DFT results

Q: What does the study of doping limits (r²SCAN, against HSE06's band edges) give for zinc-blende cadmium telluride (F-43m, #216)?
A: The E_pin(p-type) − E_VBM is -0.24 eV and the n-type doping limit (E_CBM − EF) is -0.43 eV.

Q: What does r²SCAN+rVV10 give for Al2SbAs(11-20) (R3m, #160)?
A: The surface energy is 0.77 J/m^2.

Task: estimate the r²SCAN+U result for Al2Ni2NaGe2SbO12 (R3, #146) (remark: the magnetic order is undecided).
Answer: maximum local moment m_max 1.70 Bohr magnetons, saturation magnetization 0.24 T and E(lowest non-FM order) − E(FM) 0.0 meV per magnetic atom

Q: What does HSE06 hybrid DFT give for HgPbK2Te4 (I-42m, #121) (remark: without spin-orbit coupling)?
A: The computed band gap is 0.10 eV.

Q: What does G0W0 with spin-orbit coupling give for BaPdS2 (I41/amd)?
A: The computed band gap is 1.78 eV.

Q: What does r2SCAN meta-GGA give for a neutral vacancy on the zinc sublattice in InZnEr (P6_3mc, #186) (remark: 4f moments left out)?
A: The ΔM_tot per vacancy is 0.00 Bohr magnetons.

Task: estimate the r2SCAN meta-GGA result for DyKSiO4 (Pnma, #62).
Answer: mass density 4.84 g cm⁻³ and formation energy ΔEcp relative to the most competing phases 42 meV atom⁻¹

Q: What does r²SCAN+rVV10 give for GeSeS (I2_12_12_1, #24)?
A: The mass density is 4.04 g cm⁻³, the formation energy ΔEcp relative to the most competing phases is 4 meV atom⁻¹ and the cohesion energy is 3.63 eV/atom.
When GeSeS (α) is measured, the density is 4 g/cm³.

Task: estimate the r²SCAN+rVV10 result for SnRaO3 (Pm-3m, #221).
Answer: mass density 9.02 g cm⁻³, formation energy ΔEcp relative to the most competing phases -35 meV atom⁻¹ and cohesion energy 5.20 eV/atom

Q: What does r2SCAN meta-GGA give for a neutral N vacancy in Ca3N2 (C2/m) (N-rich)?
A: The ΔEf is 3.26 eV.

Task: estimate the r2SCAN meta-GGA result for Al3Cu4 (R-3, #148).
Answer: γ (most stable face and termination) 1.16 J/m^2, Φ (lowest-energy face, lowest-energy termination) 4.68 eV and top-view Al coverage of the most stable facet 45 %

Q: What does r²SCAN+rVV10 give for Cd6GeTe8 (F-43m, #216)?
A: The formation energy from the elements is -0.36 eV/atom.

Task: estimate the r²SCAN+rVV10 result for SnLi4 (C2/m, #12).
Answer: mass density 2.73 g cm⁻³, cohesion energy 2.37 eV/atom and electronic DOS g(EF) 0.192 per eV per atom

Q: What does r2SCAN meta-GGA give for HfMg2 (P-3m1, #164)?
A: The atomic volume is 22.0 Å^3/atom.

Q: What does r2SCAN meta-GGA give for Ta3LiC2S2 (R-3m, #166)?
A: The modulus of rigidity (G) is 116 GPa and the E is 281 GPa.

Q: What does r2SCAN meta-GGA give for GaS (R3m)?
A: The computed band gap is 2.15 eV.
Measurements on GaS (3-layer polytype, R3m) find a band gap of 2.53 eV (nanostructure, optical).